1. As2S9 (space group R32): HSE06 hybrid DFT theoretical min. direct gap 3.25 eV
2. Br2Po2Sr3 (space group R-3m): HSE06 hybrid DFT theoretical min. direct gap 2.90 eV
3. AlB2-type LuB2 (space group P6/mmm), (11-22) surface: r2SCAN meta-GGA specific surface energy 2.45 J/m2
4. F4RbSc (space group Pmmn): DD-r2SCANH with spin-orbit coupling DD-r2SCANH minimum direct gap minus fundamental gap 0.00 eV
5. NO4Ti4 (space group I4/m): r2SCAN meta-GGA shear modulus of elasticity 123 GPa, elastic modulus (E) 310 GPa
6. AgBiCdNd5 (space group Fmmm): DFT (PBEsol) cell volume per atom 29.2 Å3/atom
7. Bi2Cu4Sc3O6 (space group P-3m1): r2SCAN meta-GGA density ρ 6.51 g/cm^3, formation energy ΔE_cp relative to the most competing phases 158 meV atom⁻¹, atomization energy per atom 5.27 eV per atom, N(E_F) 0.14 per eV per atom
8. KVO2(OH)2 (space group P21): r2SCAN meta-GGA density ρ 2.39 g/cm^3, formation energy ΔE_cp relative to the most competing phases 39 meV atom⁻¹, atomization energy per atom 4.64 eV per atom
9. Ag3HgPd4 (space group R-3m): r2SCAN meta-GGA total magnetic moment per atom 0.00 μB per atom
10. copper(II) metavanadate (space group P-1): r2SCAN meta-GGA shear modulus of elasticity 24 GPa, elastic modulus (E) 60 GPa
11. As2CsOs8Si6 (space group P4/mmm): r2SCAN meta-GGA K_0 107 GPa
12. Rb2HgBe15NiHf16Te16 (space group P1): r2SCAN+rVV10 ΔE_f -0.66 eV per atom
13. aluminium tantalate (space group I4_1md), F interstitial (F_i): the study of a defect (r2SCAN, against HSE06's band edges) mid-gap defect formation energy in the most favourable chemical-potential limit 3.13 eV, formation energy of interstitial F at mid-gap, referenced to elemental F 0.17 eV
14. AlB8Li (space group Pmn2_1): r2SCAN meta-GGA cell volume per atom 8.4 Å3/atom
15. As8NP23Sn16Zn16 (space group P2): r2SCANh theoretical E_gap 1.14 eV
16. Ba2GeN2 (space group P4_2/mbc): r2SCAN meta-GGA cell volume per atom 22.2 Å3/atom
17. pure-silica chabazite (SiO2) (space group R-3m): HSE06 hybrid DFT theoretical min. direct gap 7.55 eV [measured: SiO2 (P42/mnm): optical gap 8.75 eV (single crystal, 290 K, optical absorption threshold)]
18. AlKNi2O6 (space group P-31m): r2SCAN+U cell volume per atom 13.0 Å3/atom
19. Ca2Lu2O9Si2 (space group P2_1/c): HSE06 hybrid DFT theoretical E_gap 6.30 eV
20. ScTiSi (space group P4/nmm): r2SCAN meta-GGA density ρ 3.67 g/cm^3, atomization energy per atom 5.20 eV per atom, N(E_F) 0.606 per eV per atom
21. Al2AsLiS4Zn2 (space group C2): r2SCAN meta-GGA K_0 63 GPa
22. CuMn2O4 (space group Imma): r2SCAN+U K_0 164 GPa [measured: CuMn2O4 (Fd-3m): bulk modulus 198 GPa]
23. Cs2AuSi (space group I-42m): r2SCAN meta-GGA ΔE_f -0.21 eV per atom
24. AsBeCs4Ga3O16Ti3 (space group P1): HSE06 hybrid DFT cell volume per atom 18.1 Å3/atom
25. AsPdSb (space group P2_13): r2SCAN+rVV10 K_0 113 GPa
26. Pd14Y5 (space group P-1): r2SCAN meta-GGA theoretical E_gap 0.00 eV
27. La4N26NaY22 (space group P4/mmm), non-spin-polarized: r2SCAN meta-GGA cell volume per atom 16.4 Å3/atom
28. WC-type SeZr, non-spin-polarized: r2SCAN meta-GGA density ρ 7.02 g/cm^3, atomization energy per atom 5.66 eV per atom, N(E_F) 0.081 per eV per atom
29. IrLi3Mg2 (space group R-3m): r2SCAN meta-GGA cell volume per atom 15.8 Å3/atom
30. YAg8Al4 (space group I4/mmm), neutral Al vacancy, Al-rich: r2SCAN meta-GGA energy of formation 1.38 eV
31. Zn5I2O12 (space group R-3): HSE06 hybrid DFT theoretical E_gap 3.28 eV
32. Sr3SiO5 (space group P4/ncc): r2SCAN+U ΔSCF, scaled to measurement estimated energy of the first Ce³⁺ 4f–5d absorption band 3.04 eV